Q: What does MACE-MPA-0 (machine-learned potential) give for ordered Hf₀.₅Zr₀.₅GeO₄ (Pm, No. 6)?
A: The incompressibility is 92 GPa.

Task: estimate the GGA-PBE result for Ba2AlTaO6 (Fm-3m).
Answer: incompressibility 163 GPa

Task: estimate the GGA-PBEsol result for As1 I1 Mg1 Zn1 (P3m1, No. 156).
Answer: incompressibility 28 GPa

Task: estimate the MACE-MPA-0 (machine-learned potential) result for As1 Nb1 P2 Ta1 W1 (Cm, No. 8).
Answer: incompressibility 238 GPa

Task: estimate the vdW-DF-cx result for Cu (copper) (Fm3̄m, No. 225).
Answer: incompressibility 156 GPa
When it is measured, the bulk modulus is 137.3 GPa (fcc, 300 K, resonant ultrasound spectroscopy).

Task: estimate the PET-OMAD-S (machine-learned potential) result for MgZn4S5 (R3m).
Answer: incompressibility 71 GPa

Task: estimate the EAM (force field) result for Zr2NiCo3 (R-3m).
Answer: incompressibility 160 GPa

Q: What does GFN1-xTB (tight binding) give for Nb (niobium) (Im3̄m, No. 229)?
A: The incompressibility is 99 GPa.
Experiment gives it a bulk modulus of 173.03 GPa (low-temperature limit).